## InSb, Ta_{In} center, 1 out of 16
r2SCAN+D3(BJ) results
remark: doubtful
energy of substitution: 2.57 eV

## CdZn4Se4Te (C2)
PBEsol0 results
calculated band gap Eg: 2.07 eV

## Cs2TlVSe4 (I-42m), (100) surface, 8.4 Å film
MACE-MPA-0 (machine-learned potential) results
surface energy σ: 0.16 J m-2

## Ti3MoC3 (Cmcm), (001) surface, 6.4 Å film
BEEF-vdW results
workfunction: 4.29 eV

## L10 PdCd
r²SCAN results
mean atomic volume: 17.0 Å^3/atom
observed: volume = 16.64 Å³/atom (diffraction)

## Fe3As (Pm-3m), (111)-oriented surface, 4.1 Å thick film
HSE06 results
remark: doubtful
spin polarization ratio near the Fermi energy: -37.92 %

## TiPt5P (P4/mmm)
r²SCAN results
a: 3.936 angstrom
c-axis lattice parameter: 6.880 angstrom
mass density: 16.42 g/cc
mean NN distance: 2.548 angstrom
average bond length from Ti to its 12 closest atoms: 2.787 angstrom

## SrCaMgAsSb (Cmc21), (110)-oriented surface, 8.7 Å thick film
vdW-DF3-opt2 results
electron affinity χ: 2.72 eV

## Mg2PdAl (P63/mmc), (0001) surface, 8.6 Å film
PBEsol results
surface energy σ: 0.90 J m-2

## Sr3InAlSi2 (Imm2), (010) surface, 9.5 Å film
HSE06 results
remark: doubtful: it includes the strain energy of another functional's geometry
surface energy σ: 0.80 J m-2

## Ca2TiPd3Sb4 (P-4m2), neutral Ca_{Sb} center (site 3 of 3), 30-atom supercell, elemental reference states
PET-OMat-S (machine-learned potential) results
E_f: 3.12 eV

## B2NP (Pmc21)
PET-OMAD-S (machine-learned potential) results
mean atomic volume: 8.6 Å^3/atom

## Ga3Se2S (P3m1), P_{S} center (site 2 of 2), 1 out of 6
LDA results
remark: doubtful: it includes the strain energy of another functional's geometry
energy of substitution: 1.85 eV

## K2TaNbO6 (Fm-3m)
LDA results
mean atomic volume: 12.4 Å^3/atom

## Ta2Co3Sn (P63/mmc), (10-10)-oriented surface, 4.3 Å thick film
PBEsol results
surface energy σ: 3.03 J m-2

## Mo4S2Se5Te (Pm), neutral Te_{Mo} center (next to 1 S, 3 Se and 2 Te), 24-atom supercell, elemental reference states
r2SCAN+D3(BJ)+SOC results
remark: doubtful: it includes the strain energy of another functional's geometry
E_f: 5.33 eV

## Zr2PtSi2 (Immm), neutral Pt_{Si} center, 35 atoms per supercell
r2SCAN+SOC results
near-Fermi-level density of states (DOS, window half-width ≈ 0.4 eV): 0.513 states/eV per atom

## Ag8Al (I4/mmm)
r2SCAN+SOC results
remark: doubtful: it includes the strain energy of another functional's geometry
formation energy from the elements: -0.02 eV atom⁻¹

## Sn6SiO8 (I-4m2), Fe_{Sn} center, 1 out of 12
PBEsol results
total magnetic moment per cell: 4 μB
max. atomic spin moment ms: 3.142 μB

## Sc4PdGa3 (P4/mmm), (110) surface, 11.7 Å film
optB88-vdW results
remark: doubtful: it includes the strain energy of another functional's geometry
surface energy σ: 1.34 J m-2

## scheelite-type BaMoO4 (I41/a), Na substituting for Ba, 1 in 4
PBE0 results
total magnetic moment per cell: 1 μB

## VFe2Pd6 (Fmmm), (010)-oriented surface, 11.2 Å thick film
r²SCAN results
remark: doubtful
mean NN distance: 2.615 angstrom
slab thickness between the outermost nuclei: 9.172 angstrom
closest atom–atom distance: 2.600 angstrom

## orthorhombic perovskite LaYO3, (100)-oriented surface, 12.1 Å thick film
vdW-DF-cx results
VBM depth below vacuum: 5.05 eV

## Cs2WOCl5 (I4mm)
PBEsol results
calculated band gap Eg: 0.00 eV